First-principles data

Task: estimate the DFT (PBE) result for Nb$_{4}$TiCN$_{4}$ in #160 (in the Nb$_{4}$CrCN$_{4}$ lattice).
Answer: DOS within ~0.2 eV of E$_{F}$ 0.468 states/eV per atom

Q: What does DFT (PBE) give for V3Cr3B8 in Pmm2?
A: The magnetic moment per atom is 0.00 μB/atom.

Q: What does PET-MAD-S 1.6 (machine-learned potential) give for W4GaTe8 in F-43m?
A: The E$_{f}$ is -0.09 eV atom⁻¹.

Q: What does PBE+U give for LiMn$_{2}$O$_{3}$F in #62?
A: The largest local magnetic moment (spin contribution) is 3.930 μB.

Task: estimate the r2SCAN meta-GGA result for Al2PAs in P3m1 (+1.2% shear strain between [0001] and [1-100]).
Answer: mean distance to the closest neighbouring atom 2.400 Å, shortest P–neighbor distance in the first coordination shell 2.382 Å and distance from P to its farthest first-shell neighbor 2.401 Å

Q: What does DFT-LDA give for scandium indium oxide (ScInO$_{3}$) in #155 (remark: doubtful: it includes the strain energy of another functional's geometry)?
A: The E$_{f}$ is -2.86 eV atom⁻¹.

Task: estimate the SCAN result for tungsten molybdenum silicide (WMo$_{2}$Si$_{6}$) in #21 (ε$_{biax}$ = -0.5% in the (010) plane) (remark: doubtful: the gap is so narrow that the bands may be crossed or inverted).
Answer: calculated minimum direct band gap 0.744 eV

Q: What does HSE06 hybrid DFT give for rhombohedral bismuth iron oxide (biaxially strained by +2.25% in the (0001) plane, cell otherwise fixed)?
A: The calculated band gap is 3.29 eV.

Q: What does MACE-MPA-0 (machine-learned potential) give for WTaS$_{3}$Se in #156 (remark: doubtful: it includes the strain energy of another functional's geometry)?
A: The E$_{f}$ is -0.83 eV atom⁻¹.

Task: estimate the DFT (PBEsol) result for strontium zirconium tin oxide (Sr$_{2}$ZrSnO$_{6}$) in #123.
Answer: E$_{f}$ -2.85 eV atom⁻¹

Task: estimate the rev-vdW-DF2 result for TiGe3O8 in C2/m.
Answer: effective mass of electrons 1.13 mₑ

Task: estimate the MACE-MPA-0 (machine-learned potential) result for LaAgSTe in #14 (ε$_{biax}$ = +1.6% in the (010) plane).
Answer: strain-induced change in total energy 3.320 meV atom⁻¹ and avg. in-plane stress (+ = tension) 1.265 GPa

Q: What does r2SCAN meta-GGA give for palladium platinum nickel silicide (PdPt$_{2}$NiSi$_{4}$) in #6 (at p = 4 GPa)?
A: The calculated band gap is 0.00 eV.

Q: What does DFT (PBEsol) give for the Pd-Pt-Ni compound PdPtNi$_{2}$ in #65?
A: The density is 13.69 g/cm3, the mean distance to the closest neighbouring atom is 2.596 Å, the cell parameter a is 5.344 Å, the cell length b is 7.127 Å, the c is 2.668 Å and the average of the 12 shortest interatomic distances from the Pd site is 2.621 Å.

Task: estimate the HSE06@PBE result for 6H-SiC in P63mc (started as P63mc (form 2)).
Answer: calculated minimum direct band gap 4.187 eV
In the lab, SiC (cubic, F-43m) shows a smallest direct gap of 6.0 eV (300 K).

Task: estimate the rigid-ion Morse (force field) result for ZrGeO4 in I41/a (-1.2% biaxial strain in the (110) plane).
Answer: cell volume per atom 10.4 Å3/atom
Experiment gives unstrained ZrGeO4 (I41/a) a volume of 10.41 Å³/atom (diffraction).

Task: estimate the MACE-MPA-0 (machine-learned potential) result for the Ti-Cu compound TiCu in #187 (remark: without LO-TO splitting).
Answer: highest optical phonon frequency at Γ 226 cm^-1

Q: What does non-SCC DFTB (tight binding) give for high cristobalite (silicon(IV) oxide) (ε$_{biax}$ = +2% in the (110) plane)?
A: The cell volume per atom is 16.6 Å3/atom.
As measured, unstrained SiO2 (Fd-3m) has a volume of 15.04 Å³/atom (diffraction).

Task: estimate the DFT (PBEsol) result for the Ti-Ru-Ni-Al compound TiRuNiAl in #99.
Answer: E$_{f}$ -0.67 eV atom⁻¹

Task: estimate the HSE06 hybrid DFT result for zinc(II) chloride in #166.
Answer: calculated minimum direct band gap 5.585 eV

Q: What does Tersoff (force field) give for hexagonal-diamond germanium (ε$_{biax}$ = -2.4% in the (0001) plane)?
A: The cell volume per atom is 21.8 Å3/atom.
As measured, unstrained Ge (Fd-3m) has a volume of 22.63 Å³/atom (diffraction).

Q: What does DFT (PBEsol) give for In$_{4}$Sb$_{3}$P in #215?
A: The density is 5.523 g/cm3, the mean distance to the closest neighbouring atom is 2.682 Å, the cell parameter a is 6.360 Å and the average of the 4 shortest interatomic distances from the In site is 2.756 Å.

Task: estimate the PBE+D3(BJ) result for Sn$_{4}$S$_{3}$Se$_{5}$ in #8 (ε$_{biax}$ = +2% in the (100) plane).
Answer: cell volume per atom 24.9 Å3/atom

Task: estimate the DFT (PBEsol) result for sodium copper fluoride (Na$_{3}$Cu$_{2}$F$_{5}$) in #139.
Answer: calculated minimum direct band gap 0.873 eV